Computed values

MACE-MPA-0 (machine-learned potential) run on MgNbCo₄Ga₂ (space group P4/mmm, no. 123) finished: formation energy = -0.24 eV per atom
LDA run on Cu₂InNiF₈ (space group Cmmm, no. 65) (remark: doubtful: it includes the strain energy of another functional's geometry) finished: formation energy = -1.96 eV per atom
HSE06 run on Cd₃Y₃AgCuZn (space group P6̄, no. 174) (remark: doubtful: it includes the strain energy of another functional's geometry) finished: formation energy = -0.37 eV per atom
r2SCAN+rVV10 run on SnTi₂S₂Se₄ (space group P3m1, no. 156) finished: formation energy = -1.06 eV per atom
LDA run on Hf₄WS₄Se₆ (space group P3m1, no. 156) (remark: doubtful: it includes the strain energy of another functional's geometry) finished: formation energy = -1.24 eV per atom
WC run on Mn5Co (space group Amm2) (remark: doubtful: it includes the strain energy of another functional's geometry) finished: formation energy = -0.04 eV per atom
LDA run on Au₃Hg₂In₃Se₈ (space group P4̄, no. 81) (remark: doubtful: it includes the strain energy of another functional's geometry) finished: formation energy = -0.22 eV per atom
RPA@PBEsol run on L10 iron platinum (space group P4/mmm, no. 123) (remark: doubtful: it includes the strain energy of another functional's geometry) finished: formation energy = -0.35 eV per atom; vs experimental value: formation enthalpy = -45.9 kJ/mol (give or take 0.02)
r²SCAN run on Ba₃Bi₂As₄ (space group C2/c, no. 15) (remark: doubtful: it includes the strain energy of another functional's geometry) finished: formation energy = -0.82 eV per atom
MACE-MPA-0 (machine-learned potential) run on AgCu₂PSe₄ (space group P4̄2m, no. 111) finished: formation energy = -0.04 eV per atom
GGA-PBEsol run on ScGaF₆ (space group R3̄, no. 148) finished: formation energy = -3.31 eV per atom
MACE-MPA-0 (machine-learned potential) run on Sc₂TaNbO₈ (space group Pnc2, no. 30) finished: formation energy = -3.21 eV per atom